{"formula": "Co2Ga4Li3Pt7", "sg": "P4/nmm, No. 129", "xc": "GGA-PBEsol", "formation energy [eV/atom]": -0.61}
{"formula": "Si2Ti", "sg": "I41/amd, No. 141", "case": "treated as non-magnetic", "observed": "Si2Ti (Fddd): band gap 0 eV (a metal, no gap)", "xc": "r²SCAN", "calculated band gap [eV]": 0.00}
{"formula": "Ba2Al2Se5", "sg": "Aea2", "xc": "r²SCAN", "formation energy [eV/atom]": -1.66}
{"formula": "Ag5As4Cs5Zn", "sg": "P2/m, No. 10", "xc": "r2SCAN+rVV10", "formation energy [eV/atom]": -0.39}
{"formula": "Zn2InCrS5", "sg": "P3m1", "xc": "r2SCAN+rVV10", "formation energy [eV/atom]": -0.91}
{"formula": "Cu3FLi4NiO7", "sg": "R3m, No. 160", "xc": "r2SCAN+U", "largest atomic moment [μB]": 0.76, "magnetisation [T]": 0.00, "lead of parallel spins over the best other order [meV per magnetic atom]": -13}
{"formula": "FeO2Tl", "sg": "Ima2, No. 46", "xc": "r2SCAN+U", "volume [Å³/atom]": 16.2}
{"formula": "CuFeO5Y2", "sg": "Pmn21, No. 31", "xc": "HSE", "calculated least direct gap [eV]": 2.27, "density [g/cm³]": 5.07, "energy above competing phases [meV/atom]": 16}
{"formula": "CoHfN3Y", "sg": "Cm, No. 8", "xc": "r²SCAN", "volume [Å³/atom]": 13.8}
{"formula": "Ca4Fe8MgO17", "sg": "C2, No. 5", "xc": "r2SCAN+U", "density [g/cm³]": 4.23, "energy above competing phases [meV/atom]": 17}
{"formula": "La3LuO6", "sg": "R-3, No. 148", "xc": "r²SCAN", "formation energy [eV/atom]": -3.72}
{"formula": "VWN3", "sg": "C2/c", "xc": "r²SCAN", "formation energy [eV/atom]": -0.67}